First-principles data

| Formula | Space group | System | observed | Theory | Remark | V/N [Å³ per atom] |
|---|---|---|---|---|---|---|
| cubic Zr4AlN3 | Pm-3m, #221 | - | - | TM | - | 14.0 |
| Pt4AlGa3Ge4 | P-43m | +2% uniaxial strain along [001] | - | DFT-HSE06 | - | 17.6 |
| monoclinic Ba2SrMg2P4 | C2/m, #12 | - | - | r2SCAN+rVV10 | - | 26.1 |
| Zr2CuAs4 | P-4m2 | +0.75% biaxial strain in the (001) plane | - | DFT-PBEsol | - | 18.0 |
| rhombohedral Ba2OsBiO6 | R-3, #148 | at p = 1.5 GPa | - | mBEEF | not the ground state | 15.3 |
| monoclinic Na2MoO2Te2 | C2/c, #15 | - | - | DFT-r2SCAN | - | 27.6 |
| orthorhombic ordered GeS0.5Te0.5 | Pmn21, #31 | - | - | DFT (LDA) | - | 23.0 |
| Cu2IrZn | P4/mmm | - | - | MS-B86bl | - | 12.5 |
| hexagonal LaInO3 | P63/mmc, #194 | -1% uniaxial deformation along [11-20] | unstrained LaInO3 (Pnma): volume = 13.97 Å³/atom (295 K, diffraction) | DFT (LDA) | - | 15.1 |
| cubic ZrIrZnIn | F-43m, #216 | +1% uniaxial deformation along [110] | - | DFT-PBEsol | - | 17.0 |
| tetragonal PbTiO3 | P4mm | +1% uniaxial strain along [100] | unstrained PbTiO3 (P4mm): volume = 12.63 Å³/atom (diffraction) | DFT-PBEsol | - | 12.6 |
| MoNi2 | Fd-3m | - | - | vdW-DF | - | 12.7 |
| tetragonal ordered Sn0.25Ge0.125Si0.625 | P-42m, #111 | +4.5% uniaxial deformation along [110] | - | DFT-PBEsol | - | 24.1 |
| monoclinic CaFeOS | P21, #4 | - | CaFeOS (P63mc): volume = 17.29 Å³/atom (293 K, diffraction) | DFT-r2SCAN | - | 17.5 |
| orthorhombic MnO | Cmc21, #36 | (001)-plane biaxial strain: -1% | unstrained MnO (Fm-3m): volume = 10.97 Å³/atom (diffraction) | LDA+U | - | 12.6 |
| HfMoSi2C4 | P3m1 | -1% biaxial strain in the (0001) plane | - | DFT-PBEsol | - | 12.0 |
| orthorhombic La2Y2BiSb | Imma, #74 | - | - | PET-MAD-S 1.6 (machine-learned potential) | - | 31.7 |
| LiLuC2O6 | R-3 | - | - | DFT-PBEsol | - | 10.4 |
| tetragonal Hf4RhAu | P4/mmm, #123 | - | - | DFT-PBEsol | - | 19.0 |
| orthorhombic Ta4Cu2Ni | Cmmm, #65 | - | - | DFT (LDA) | - | 14.4 |
| rhombohedral K2LuTlI6 | R3, #146 | - | - | DFT-PBEsol | - | 44.5 |
| orthorhombic Ba2PtAu | Amm2, #38 | at p = 3 GPa | - | SevenNet-l3i5 (machine-learned potential) | - | 30.4 |
| rhombohedral ordered InAs0.8Sb0.2 | R3m, #160 | - | - | r2SCAN0 | - | 29.1 |
| orthorhombic Hf2TiCoV4Ge4 | Amm2, #38 | at p = 5 GPa | - | SG4 | - | 14.8 |
| Mg2NF | I41/amd | - | volume = 11.00 Å³/atom (diffraction) | PET-MAD-S 1.6 (machine-learned potential) | - | 10.9 |
| Ba2SrWO6 | I4/m | - | - | PET-OMAD-S (machine-learned potential) | - | 15.6 |
| tetragonal Hf2GeAs3 | P-4m2, #115 | - | - | DFT (LDA) | - | 17.7 |
| cubic La3AlO | Pm-3m, #221 | - | - | DFT-r2SCAN | - | 25.5 |
| MgCd2ZnS4 | Pmm2 | - | - | DFT-PBEsol | - | 22.7 |
| NaBiS2 | R-3m | - | - | LDA+U | - | 22.7 |
| MgCdHg2Se4 | I-42m | +1.6% uniaxial strain along [100] | - | DFT-r2SCAN | - | 28.6 |
| monoclinic VOCl | C2/m, #12 | - | VOCl (Pmmn): volume = 16.44 Å³/atom (diffraction) | r2SCAN+D3(BJ) | - | 16.1 |